{"compound": "In₂Ag₂Ca₂Ba", "space_group": "R3̄m", "method": "r²SCAN", "In 5p electron count per atom (filled states)": 3.3, "In 5p-band center vs. E_F (occupied states) [eV]": -1.17}
{"compound": "Au₂Pd₃Ti₄", "space_group": "C2/m", "method": "r²SCAN", "N(E_F) with SOC [per eV per atom]": 0.67}
{"compound": "RhPdO₄", "space_group": "P2₁/c", "method": "HSE06", "calculated bandgap energy [eV]": 0.63}
{"compound": "Pd₃Ni₂Fe₃", "space_group": "Pmmm", "method": "r²SCAN", "maximum ρλ over the transport axes [×10⁻¹⁶ Ω m²]": 13.0, "transport spin polarisation [%]": 62}
{"compound": "Rh₂Ni₂Y₃Si₄", "space_group": "Immm", "method": "r²SCAN", "minimum Ni–Si interatomic distance [Å]": 2.26, "minimum Rh–Si interatomic distance [Å]": 2.38, "minimum Y–Si interatomic distance [Å]": 2.95, "minimum Y–Ni interatomic distance [Å]": 3.03}
{"compound": "Fe₉HfMg₂", "space_group": "R3̄m", "method": "r²SCAN", "magnetization [T]": 1.48, "spin polarization P at the Fermi energy [%]": -48}
{"compound": "AuIrNi₂", "space_group": "P4/mmm", "method": "r²SCAN", "formation energy [eV/atom]": 0.08}
{"compound": "PtNi", "space_group": "Pm", "method": "r²SCAN", "formation energy [eV/atom]": -0.10, "observed": "PtNi (P4/mmm): formation enthalpy = -19 kJ/mol (298 K, calorimetry)"}